Task: estimate the r2SCAN result for anti-Ruddlesden-Popper Ba4Sb2O [I4/mmm] (+3% uniaxial strain along [110]).
Answer: calculated band gap 1.0 eV

Q: What does GW (G0W0@PBE) give for BiSbS₂I₂ [Pmn2₁] (uniaxial [100] strain of +1.5%)?
A: The calculated band gap is 2.2 eV.

Q: What does PW91 give for tetragonal SnO?
A: The calculated band gap is 0.0 eV.
Experimentally, SnO (P4/nmm) has a band gap of 0.7 eV (indirect, approximate).

Task: estimate the PBE0@PBE result for Pb₃CdSe₄ [C2/m] (+1.5% biaxial strain parallel to (100)).
Answer: calculated band gap 1.8 eV

Task: estimate the GW (G0W0@PBE) result for InAlP₂ [P4̄m2] ((001)-plane biaxial strain: +2%, cell clamped out of plane).
Answer: calculated band gap 2.0 eV
In experiments on In0.5Al0.5P (zincblende random alloy, F-43m), the smallest direct gap is 2.6 eV (film, low-temperature optical absorption).

Q: What does PBE0@PBE give for CaCN₂ [R3̄m] (-0.5% biaxial strain parallel to (0001))?
A: The calculated band gap is 5.6 eV.

Task: estimate the HSE06 result for HfZr₂TiS₈ [P4̄2m].
Answer: calculated band gap 1.5 eV

Q: What does HSE06@PBE give for Ba₂ZnSb₂ [Ibam]?
A: The calculated band gap is 0.8 eV.

Task: estimate the PBE+D3(BJ) result for InGaO3 [I4/mcm].
Answer: calculated band gap 0.5 eV
Measurements on InGaO3 (β-Ga2O3 type, C2/m) find a band gap of 3.3 eV (approximate).

Q: What does HSE06@PBE give for GaAl₃N₄ [Pm]?
A: The calculated band gap is 4.9 eV.
In the lab, GaAl3N4 (alloy, P63mc) shows a band gap of 5.2 eV (film, doped, 295 K, photoluminescence).

Task: estimate the PBE result for Fe₅CuO₈ [R3̄m] (remark: not the ground state).
Answer: calculated band gap 0.0 eV

Q: What does PBE+D3(BJ) give for WMoS4 [R3m] (+1.5% uniaxial strain along [1-100])?
A: The calculated band gap is 0.8 eV.
Measurements on Mo0.5W0.5S2 (R3m) find an optical gap of 1.87 eV (nanostructure, 1 layer, 295 K, reflectance contrast).